We ran PET-MAD-S 1.6 (machine-learned potential) on ordered Cd0.5Hg0.5S0.75Se0.25 (Pm) and found that its frequency of the lowest Γ-point optical mode (negative values denote imaginary frequencies) is 20.01 cm-1.
We ran MACE-MPA-0 (machine-learned potential) on Ni4BSi (P4/mmm) and found that its frequency of the lowest Γ-point optical mode (negative values denote imaginary frequencies) is 133.7 cm-1.
When Cs2BeSi (Cmcm) is calculated with GGA-PBEsol, the frequency of the lowest Γ-point optical mode (negative values denote imaginary frequencies) is 37.10 cm-1.
When UNi2Al3 (P6/mmm) is calculated with MACE-MPA-0 (machine-learned potential) (remark: not the ground state), the frequency of the lowest Γ-point optical mode (negative values denote imaginary frequencies) is 113.5 cm-1.
When CaInI3 (P2_1/m) is calculated with rVV10, the frequency of the lowest Γ-point optical mode (negative values denote imaginary frequencies) is 30.34 cm-1.
We ran GFN1-xTB (tight binding) on Rh7Zn (Fm-3m) and found that its frequency of the lowest Γ-point optical mode (negative values denote imaginary frequencies) is 77.72 cm-1.
We ran GGA-PBEsol on PbSb2O6 (P-31m) (+1.5% uniaxial strain along [1-100], other dimensions held) and found that its frequency of the lowest Γ-point optical mode (negative values denote imaginary frequencies) is 68.59 cm-1, its average ε_∞ is 4.545 and its polarization-averaged long-wavelength refractive index is 2.132. In experiments on unstrained PbSb2O6 (P-31m), the refractive index is 2.092 (at 589 nm, in the basal plane, immersion in Cargille liquids).
When Tl3AsS3 (R3m) (+0.8% biaxial strain in the (0001) plane) is calculated with GGA-PBEsol, the frequency of the lowest Γ-point optical mode (negative values denote imaginary frequencies) is 20.66 cm-1.
When GdNiGa4Ge2 (R-3m) is calculated with MACE-MPA-0 (machine-learned potential), the frequency of the lowest Γ-point optical mode (negative values denote imaginary frequencies) is 46.18 cm-1.
When ordered Ba0.5Ca0.5LiBi2 (Imma) is calculated with PET-OMAD-S (machine-learned potential), the frequency of the lowest Γ-point optical mode (negative values denote imaginary frequencies) is -38.73 cm-1.
We ran MACE-MPA-0 (machine-learned potential) on Ti9Cd3CN2 (P-3m1) and found that its frequency of the lowest Γ-point optical mode (negative values denote imaginary frequencies) is 87.88 cm-1.
We ran GGA-PBEsol on P4Te3 (R-3m) (remark: doubtful: it relaxed to a cell whose proportions differ from the given one's by over 8%) and found that its frequency of the lowest Γ-point optical mode (negative values denote imaginary frequencies) is 64.74 cm-1.
When Fe4IrCoSi2 (P-4m2) is calculated with GGA-PBEsol, the frequency of the lowest Γ-point optical mode (negative values denote imaginary frequencies) is 115.0 cm-1.
We ran PET-OMat-S (machine-learned potential) on Li4LuSc3Te8 (C2/m) and found that its frequency of the lowest Γ-point optical mode (negative values denote imaginary frequencies) is 48.18 cm-1.
When LiHg2TlO4 (I-42m) is calculated with GGA-PBEsol, the frequency of the lowest Γ-point optical mode (negative values denote imaginary frequencies) is 20.60 cm-1.
When PdSiTe (Pca2_1) is calculated with GGA-PBEsol, the frequency of the lowest Γ-point optical mode (negative values denote imaginary frequencies) is 85.47 cm-1.